Simulation summary

- K3SbO4 (P2/c, monoclinic): r²SCAN+rVV10 mean atomic volume 15.9 Å3/atom
- Ag12PbMg5Ge6Se24 (C2): HSEsol mean atomic volume 25.5 Å3/atom
- RbHfON (P4/nmm, tetragonal): r²SCAN+rVV10 mean atomic volume 17.8 Å3/atom
- CsAuIn4 (P4/nmm, tetragonal): r²SCAN+rVV10 mean atomic volume 30.1 Å3/atom
- MgPH (Ama2, orthorhombic): HSE06 mean atomic volume 17.6 Å3/atom
- K2ZnMo2O8 (P-3m1, trigonal): r²SCAN mean atomic volume 17.6 Å3/atom
- Ta4W4PtC4N3 (P-6m2, hexagonal): PBEsol mean atomic volume 11.2 Å3/atom
- Pb2Zr11N10 (P-3m1, trigonal): r²SCAN mean atomic volume 14.2 Å3/atom
- Chevrel-phase MgMo3Se4 (P-1, triclinic): r²SCAN mean atomic volume 20.9 Å3/atom
- Ni5Be4Zn (R-3m): r²SCAN mean atomic volume 9.3 Å3/atom
- Rb3YIrO6 (R-3c): r²SCAN mean atomic volume 17.9 Å3/atom
- YSbCl3 (P-3): r²SCAN+rVV10 mean atomic volume 31.8 Å3/atom
- NaBaScMoO6 (F-43m): r²SCAN mean atomic volume 13.0 Å3/atom
- V10Cd3C5 (P-3m1, trigonal): r²SCAN mean atomic volume 12.4 Å3/atom
- CsPd3Rh3Te12 (P-31m, trigonal): r²SCAN+rVV10 mean atomic volume 26.7 Å3/atom
- CaPtAl (Pnma): r²SCAN mean atomic volume 19.9 Å3/atom; vs experimental value: volume 19.82 Å³/atom (293 K, diffraction)
- LaTi3NbN5 (Pmmn, orthorhombic): r²SCAN mean atomic volume 11.4 Å3/atom
- Ti4GaGe3Sb3Te (P4/nmm, tetragonal): r²SCAN mean atomic volume 19.0 Å3/atom
- Hf6Hg5C5 (P-3m1, trigonal): r²SCAN mean atomic volume 17.2 Å3/atom
- orthorhombic FeSe2: r²SCAN+rVV10 mean atomic volume 16.3 Å3/atom; vs experimental value: volume 16.48 Å³/atom (50 K, diffraction)
- LiZn3InS5 (P1, triclinic): r²SCAN+rVV10 mean atomic volume 20.5 Å3/atom
- CsOs12Si10As2 (P4/mmm, tetragonal): r²SCAN mean atomic volume 15.1 Å3/atom
- ScWB2 (Cmcm, orthorhombic): r²SCAN mean atomic volume 11.9 Å3/atom
- PbO (Cmcm, orthorhombic): r²SCAN mean atomic volume 23.1 Å3/atom; vs experimental value: PbO (P4/nmm): volume 19.63 Å³/atom (78 K, diffraction)
- Ca4Al2As2Se3 (R-3m, rhombohedral): r²SCAN mean atomic volume 24.8 Å3/atom
- Li4DyAl8 (I4/mmm): r²SCAN mean atomic volume 16.4 Å3/atom
- blue gold (AuIn2): r²SCAN mean atomic volume 23.7 Å3/atom; vs experimental value: volume 22.91 Å³/atom (diffraction)
- Na2CdSnS4 (I-4, tetragonal): r²SCAN+rVV10 mean atomic volume 25.8 Å3/atom
- La4Cu4O4SeS3 (P4mm): r²SCAN mean atomic volume 17.2 Å3/atom
- ThAu2Al2 (P4/nmm, tetragonal): r²SCAN mean atomic volume 20.1 Å3/atom
- Be2GeSiP4 (I-42m, tetragonal): r²SCAN+rVV10 mean atomic volume 16.9 Å3/atom
- CaScAl3O7 (P-1, triclinic): HSEsol mean atomic volume 13.2 Å3/atom